First-principles data

We ran r²SCAN+rVV10 on RbAu2Br5Cl2 [C2/c] (spin polarisation off) and found that its atomic volume is 30 Å³ per atom. We ran r2SCAN on Gd2LuPt2 [C2/m] and found that its ΔH_f is -1.1 eV per atom. We ran HSE06 on Hg3OCl [I213] and found that its calculated smallest direct gap is 1.57 eV. We ran HSE06 on Ba2TeBrCl2 [I4/mmm] and found that its calculated band-gap energy is 2.5 eV. We ran PBE on AgSnTe2 [I41/amd] and found that its crystallographic density D_x is 7.03 g/cc, its formation energy ΔE_cp relative to the most competing phases is 33 meV/atom, its energy of cohesion is 2.78 eV per atom and its electronic density of states at the Fermi level N(E_F) is 0.51 per eV per atom. In experiments on CrVO4 (Cmcm), the ordered moment is 2.1 μB (powder, for Cr, 4.2 K, low-resolution neutron diffraction). We ran r2SCAN on chromium orthovanadate [Cmmm] and found that its largest atomic magnetic moment is 2.08 μ_B, its magnetisation μ_0M is 0.61 T and its absolute value of the spin polarization at E_F is 100 %. When Fe8Pt [R-3] is calculated with r2SCAN, the atomic volume is 12 Å³ per atom. We ran r2SCAN on CaIr4Ga4 [I4/mmm] and found that its compression modulus is 176 GPa. We ran r2SCAN on LiNiPdSi [F-43m] and found that its compression modulus is 157 GPa. We ran PBE+U on Mn7O8 [Fm-3m] and found that its crystallographic density D_x is 4.79 g/cc. We ran PBE on CsCr5Te8 [C2/m] and found that its ΔH_f is -0.3 eV per atom. We ran r2SCAN on CsCuHgS2 [Cm] and found that its ΔH_f is -0.6 eV per atom. When RbZn3Sb3 [Pm-3n] is calculated with r²SCAN+rVV10, the calculated band-gap energy is 0.0 eV. When Ag2Se (P212121) is measured, the volume is 19.86 Å³/atom (290 K, diffraction). When orthorhombic silver(I) selenide is calculated with PBE, the atomic volume is 21 Å³ per atom. We ran r2SCAN on Rb2AgO2 [C2/m] (spin polarisation off) and found that its calculated smallest direct gap is 1.59 eV. We ran r2SCAN on ScWF6 [Fm-3m] and found that its compression modulus is 104 GPa.